Simulation summary

compound  symmetry  case  method  remark  calculated band gap [eV]  experiment
AgCdCO<sub>3</sub>H  P-6m2  -  r2SCAN+D3(BJ)  -  2.25  -
LiHf<sub>2</sub>Cl<sub>6</sub>  P-31m  -  HISS  -  0.00  -
Ba<sub>2</sub>Au<sub>2</sub>Zn  C2/m  (001) biaxial strain, ε = +0.8%  HSE03  -  0.00  -
NiZn2O4  Imma  -2.25% biaxial strain in the (010) plane, other dimensions held  PBEsol+DMFT  -  0.00  -
MgMnTeO<sub>6</sub>  P312  at p = 6 GPa  mTASK  not the ground state  2.51  -
γ-nitrogen  -  -  DD-PBE0  -  14.26  N2 (Pa-3): optical gap 8.5 eV (film, 6 K, VUV absorption)
MgHgS2  P21/m  -  DFT-HSE06  -  2.22  -
Y4Co4Ga  C2/m  -  MS-PBEl  -  0.00  -
B5P2Bi2Sb  R3m  -3.6% biaxial strain in the (11-20) plane  DFT-r2SCAN  -  0.00  -
ordered HgS<sub>0.5</sub>Se<sub>0.25</sub>Te<sub>0.25</sub>  I-42m  -  HSEsol  -  0.00  -
ordered PbS<sub>0.625</sub>Se<sub>0.125</sub>Te<sub>0.25</sub>  P2/m  uniaxially strained by +1.5% along [001]  DFT-r2SCAN  -  0.42  -
Rb<sub>2</sub>SiAsP  Ima2  -  DFT-HSE06  -  1.82  -
Sc<sub>5</sub>Ge<sub>3</sub>  P6<sub>3</sub>/mcm  under biaxial strain of +3% in the (0001) plane, other dimensions fixed  DFT-HSE06  -  0.00  -
ordered ReSe0.75Te1.25  Cm  -  DFT-HSE06  -  0.00  -
HgAlSbSe  R3m  -  HLE17  -  0.46  -
C<sub>34</sub>H<sub>42</sub>N<sub>6</sub>NiS<sub>4</sub>  P-1  at p = 3 GPa  HSE06+D3(BJ)  doubtful: the cell isn't fully relaxed  1.22  -